First-principles data

According to r2SCAN meta-GGA, ordered KTa0.5Nb0.5O3 (R3m) (remark: with a line 96% as strong at 523 cm⁻¹) has a wavenumber of the strongest IR band of 156 cm^-1. According to r²SCAN+rVV10, Sc(SCN)S (P21/m) has a wavenumber of the strongest IR band of 1921 cm^-1, an IR intensity of the strongest mode of 3377 km/mol per formula unit, a total IR intensity per unit volume of 54.76 km/mol per Å³, a fraction of the total IR intensity in the strongest line of 62 % and a highest Γ-point phonon frequency without LO–TO splitting of 1990 cm^-1. According to r²SCAN+rVV10, CsLiHfSe3 (Cmcm) has a wavenumber of the strongest IR band of 87 cm^-1, an IR intensity of the strongest mode of 627 km/mol per formula unit, a total IR intensity per unit volume of 10.79 km/mol per Å³, a fraction of the total IR intensity in the strongest line of 36 % and a highest Γ-point phonon frequency without LO–TO splitting of 457 cm^-1. According to r2SCAN meta-GGA, magnesium metaphosphate (C2) (remark: with a line 85% as strong at 918 cm⁻¹) has a wavenumber of the strongest IR band of 1271 cm^-1. According to DFT (PBEsol), Na2BaTiS4 (I-42d) has a wavenumber of the strongest IR band of 425 cm^-1, an IR intensity of the strongest mode of 1154 km/mol per formula unit, a total IR intensity per unit volume of 14.94 km/mol per Å³, a fraction of the total IR intensity in the strongest line of 41 % and a highest Γ-point phonon frequency without LO–TO splitting of 445 cm^-1. At the r²SCAN+D4 level, LiTiN3 (C2/m) shows a wavenumber of the strongest IR band of 216 cm^-1, an IR intensity of the strongest mode of 2415 km/mol per formula unit, a total IR intensity per unit volume of 183.02 km/mol per Å³ and a highest Γ-point phonon frequency without LO–TO splitting of 2312 cm^-1. At the r2SCAN meta-GGA level, potassium niobate (Pnma) shows a wavenumber of the strongest IR band of 196 cm^-1, an IR intensity of the strongest mode of 2093 km/mol per formula unit, a total IR intensity per unit volume of 149.16 km/mol per Å³, a fraction of the total IR intensity in the strongest line of 22 % and a highest Γ-point phonon frequency without LO–TO splitting of 902 cm^-1. In the lab, KNbO3 (orthorhombic perovskite, Amm2) shows a highest zone-centre phonon of 602 cm⁻¹ (ceramic, 300 K, Raman scattering). According to r²SCAN+rVV10, YB3O6 (C2/c) has a wavenumber of the strongest IR band of 1442 cm^-1, an IR intensity of the strongest mode of 2304 km/mol per formula unit, a total IR intensity per unit volume of 105.21 km/mol per Å³, a fraction of the total IR intensity in the strongest line of 23 % and a highest Γ-point phonon frequency without LO–TO splitting of 1465 cm^-1. At the r2SCAN meta-GGA level, Pb2MgTeO6 (R-3) shows a wavenumber of the strongest IR band of 282 cm^-1, an IR intensity of the strongest mode of 2127 km/mol per formula unit, a total IR intensity per unit volume of 66.12 km/mol per Å³, a fraction of the total IR intensity in the strongest line of 25 % and a highest Γ-point phonon frequency without LO–TO splitting of 746 cm^-1. Experimentally, Pb2MgTeO6 (Fm-3m) has a highest zone-centre phonon of 761 cm⁻¹ (powder, Raman).